First-principles data

Compound  Symmetry  Case  experiment  Functional  Result
Na2SrP4O12  #125  -  volume = 12.74 Å³/atom (diffraction)  r2SCAN meta-GGA  mean atomic volume 13 Å³ per atom
CaSiP  #187  -  -  DFT (PBE)  ΔE_f -0.4 eV atom⁻¹
Na2AuBi  #63  -  -  r2SCAN+rVV10  mean atomic volume 26 Å³ per atom
calcite-type AlBO3  -  -  -  r2SCAN meta-GGA  optical permittivity ε_opt 3.04
Li2TiTe3  C2/m  gap: HSE06, wavelength: 589, thickness: 500  -  r2SCAN with independent particles and HSE06's gap  ion-clamped dielectric constant within the independent-particle approximation (IPA) 15.87
Cd5(BO3)3I  #8  -  -  HSE06 hybrid DFT  calculated lowest direct bandgap 3.01 eV
Mg2Pd5HgPb2  #160  -  -  r2SCAN meta-GGA  incompressibility 105 GPa
La4Si3  I-43d  -  -  r2SCAN, quasi-harmonic to first order  average linear CTE at room temperature (r2SCAN) 9.3 10⁻⁶/K; linear thermal expansivity α averaged from 300 K to 1000 K using the r2SCAN meta-GGA 9.3 10⁻⁶/K; mode-averaged Grüneisen parameter at room temperature calculated with the r²SCAN functional 1.05; r2SCAN thermal pressure coefficient at room temperature 1.42 MPa/K